## AlRhMo2 in Pmmm
PBEsol results
bulk modulus B0: 239 GPa

## PtNb2Ta2 in Cm, under uniaxial strain of +2.4% in the [010] direction
SevenNet-l3i5 (machine-learned potential) results
mean atomic volume: 18.1 Å³ per atom

## Nb7Au in P4/mmm, at 4 GPa
HSE06 results
computed bandgap energy: 0.00 eV

## MgCu2HfTe4 in I-42m
optB86b-vdW results
remark: doubtful: it includes the strain energy of another functional's geometry
ΔHf: -0.37 eV/atom

## LaLi2AgP2 in P-3m1, under uniaxial strain of +3% in the [0001] direction, other dimensions fixed
PBEsol+D3(BJ) results
elastic strain energy: 7.172 meV/atom
σ (uniaxial, tension positive): 4.429 GPa

## CaSrCl4 in Cmmm
GW (G0W0 from r²SCAN) results
computed bandgap energy: 8.68 eV

## PtMo in Pmma
PET-OMAD-S (machine-learned potential) results
lowest optical phonon frequency at Γ (imaginary shown as negative): 95.49 cm^-1

## Rb2K2SeSO6 in P3m1
r2SCAN results
remark: doubtful: the cell and its end members may not have kept one structure
K4SeSO6–Rb4SeSO6 mixing energy (P3m1 endmembers as reference): -3.664 meV/atom

## PdTa3 in Pm-3n
EAM (force field) results
remark: without LO-TO splitting
highest Γ-point phonon frequency: 206 cm^-1

## stannite Cu2HgSnSe4 in I-42m
HSE06 results
ΔHf: -0.39 eV/atom

## RuV2TiN2 in Imm2
HSE06 results
computed bandgap energy: 0.00 eV

## rock-salt zinc oxide in Fm-3m, under uniaxial strain of -1.5% in the [111] direction
r2SCAN results
total (electronic + ionic) dielectric constant: 23.5
lab value: unstrained ZnO (P63mc): static permittivity 9 (300 K, bulk material)

## Ti2Rh2BiAs in P-4m2
PBEsol results
lowest optical phonon frequency at Γ (imaginary shown as negative): 94.39 cm^-1

## MoNbGe2 in P3m1
PET-OMat-S (machine-learned potential) results
lowest optical phonon frequency at Γ (imaginary shown as negative): 83.25 cm^-1

## AsTaO4 in I41/a
HSE06 results
remark: without LO-TO splitting
highest Γ-point phonon frequency: 796 cm^-1

## Cu2RbCs3P2 in Pm
vdW-DF2 results
ΔHf: -0.52 eV/atom

## MoPtNi2 in I4/mmm
HSE12s results
remark: doubtful: it includes the strain energy of another functional's geometry
energy relative to the I-4m2 phase: 62.31 meV/atom

## chalcopyrite CuBS2, +2% isotropic strain within the (110) plane
HSE06 results
computed Eg (direct): 2.902 eV
lab value: unstrained CuBS2 (I-42d): band gap 3.61 eV (powder, UV-Vis diffuse reflectance)

## Na2In3Br5 in C2/m
r²SCAN+SOC results
ΔHf: -1.22 eV/atom

## CuGePSe in R3m
WC results
average DOS within approximately ±0.2 eV of the Fermi level: 0.178 states/eV per atom
Fermi-surface average of vF: 4.099 10⁵ m/s

## Zn2TiZrSi4 in P4mm
PET-OMAD-S (machine-learned potential) results
ΔHf: -0.49 eV/atom

## CaSrNCl in R-3m
MGGAC results
computed bandgap energy: 2.61 eV

## Sn2GeSi in Pmm2, under uniaxial strain of -2.25% in the [010] direction
PBEsol results
average DOS within approximately ±0.2 eV of the Fermi level: 0.077 states/eV per atom
elastic strain energy: 3.835 meV/atom
σ (uniaxial, tension positive): -1.946 GPa

## inverse perovskite InTi3N, -2% isotropic strain within the (001) plane
vdW-DF3-opt1 results
remark: doubtful
elastic strain energy: 3.263 meV/atom

## Al3PAs2 in I-4m2
HSE06 results
remark: without LO-TO splitting
highest Γ-point phonon frequency: 438 cm^-1

## AlW4C2As in P-6m2
MACE-MPA-0 (machine-learned potential) results
lowest optical phonon frequency at Γ (imaginary shown as negative): 48.13 cm^-1

## HgRb2Se in Fm-3m, in the Cs2HgSe lattice
r²SCANh results
computed Eg (direct): 2.596 eV

## Zn2Au2ZrSr in P-3m1
PBEsol results
bulk modulus B0: 75 GPa

## BiScO4 in Cmmm
HSE06 results
computed Eg (direct): 1.681 eV

## AlInCl6 in C2
rVV10 results
bulk modulus B0: 20 GPa

## ZnCdMgS3 in Cm
PBEsol results
bulk modulus B0: 65 GPa

## Ba2AlNbO6 (barium aluminum niobate) in Fm-3m, under uniaxial strain of +2.4% in the [111] direction
PET-OMat-S+D3(BJ) (machine-learned potential) results
elastic strain energy: 6.632 meV/atom
σ (uniaxial, tension positive): 6.808 GPa